First-principles data

According to PBEsol, Sr2BiSbO4BrCl (Pm) has a mean atomic volume of 21.7 Å³/atom.

At the r²SCAN level, FeNi3 (I4/mmm) shows a mean atomic volume of 10.8 Å³/atom. When FeNi3 (Pm-3m) is measured, the volume is 11.14 Å³/atom (diffraction).

At the HSE06 level, RhCo7 (P-6m2) shows a mean atomic volume of 11.9 Å³/atom.

At the WC level, Cd3STe2 (Imm2) (-3% biaxial strain in the (001) plane) shows a mean atomic volume of 29.8 Å³/atom.

According to PBEsol, Pt8Zr (I4/mmm) has a mean atomic volume of 15.4 Å³/atom.

At the rVV10 level, Ti2ZrMoS8 (P2/m) (-0.75% uniaxial strain along [100]) shows a mean atomic volume of 20.0 Å³/atom.

According to LAK, Rb2GeBr2I2 (I4/mmm) (-2% biaxial strain in the (001) plane) has a mean atomic volume of 39.1 Å³/atom.

At the BEEF-vdW level, Si9C7 (R3m) (at 1 GPa) shows a mean atomic volume of 11.4 Å³/atom.

At the rev-vdW-DF2 level, Ca2TeSeS2 (Pmm2) shows a mean atomic volume of 25.4 Å³/atom.

At the PET-MAD-S 1.6 (machine-learned potential) level, Sc8Fe3RuPd4 (I4/mmm) shows a mean atomic volume of 16.4 Å³/atom.

According to PBEsol, NbCu3Al (Cmcm) (-0.75% uniaxial strain along [001]) has a mean atomic volume of 13.3 Å³/atom.

At the r²SCAN level, BaMn2NP (Cmcm) (at 10 GPa) (remark: not the ground state; doubtful) shows a mean atomic volume of 15.1 Å³/atom.

According to PET-OMat-S (machine-learned potential), GdPdBi (P42/mmc) has a mean atomic volume of 27.3 Å³/atom.

At the rev-vdW-DF2 level, ReW2S2Se4 (P3m1) shows a mean atomic volume of 20.5 Å³/atom.

At the r²SCAN level, Cu2SnBi (P3m1) shows a mean atomic volume of 20.0 Å³/atom.

At the SOGGA level, PbZnTe2 (P4/mmm) shows a mean atomic volume of 28.0 Å³/atom.

At the SevenNet-l3i5 (machine-learned potential) level, CuZnP2O7 (C2/c) shows a mean atomic volume of 11.3 Å³/atom.

At the EAM (force field) level, Ta2CoAg (Pmm2) (remark: doubtful: it relaxed to a cell whose proportions differ from the given one's by over 8%) shows a mean atomic volume of 16.1 Å³/atom.

At the PBEsol level, HfMoNiGa5 (Pmm2) shows a mean atomic volume of 15.1 Å³/atom.

At the SevenNet-0 (machine-learned potential) level, BaSrHfS4 (Cmcm) shows a mean atomic volume of 27.1 Å³/atom.

According to r²SCAN, Zr3Ga3Al2 (Pmmm) (-0.75% biaxial strain in the (100) plane) has a mean atomic volume of 18.0 Å³/atom.

According to PBEsol, LaLuAl2O6 (P4/mmm) (at 12 GPa) has a mean atomic volume of 9.7 Å³/atom.

According to PBEsol, AcAgTeO6 (P312) has a mean atomic volume of 14.9 Å³/atom.

At the r²SCAN level, Co2GaGe (Fm-3m) shows a mean atomic volume of 11.8 Å³/atom.

According to HSEsol+SOC, W2Ru5Ir (Amm2) has a mean atomic volume of 13.6 Å³/atom.

At the HSE06 level, Zr4O2SbS (P-6m2) shows a mean atomic volume of 15.9 Å³/atom.

At the r²SCAN level, In4SiGeS10 (P1) shows a mean atomic volume of 28.0 Å³/atom.

At the r²SCAN level, Mg3ZnV2O8 (R-3m) (-1.2% uniaxial strain along [0001]) shows a mean atomic volume of 10.3 Å³/atom.

According to r²SCAN, Sr2Cu2ZrSe5 (C2/m) has a mean atomic volume of 23.5 Å³/atom.

According to r²SCAN, Ca3PBrCl2 (P4/mmm) has a mean atomic volume of 27.2 Å³/atom.

According to r²SCAN, RhGa (P213) has a mean atomic volume of 14.0 Å³/atom. As measured, RhGa (Pm-3m) has a volume of 13.55 Å³/atom (diffraction).

At the r²SCAN+D3(BJ)-ATM level, C16F8I2 (P21/c) (at 8 GPa) shows a mean atomic volume of 11.7 Å³/atom. Measurements on C16F8I2 (P21/c) at ambient pressure find a volume of 15.33 Å³/atom (123 K, diffraction).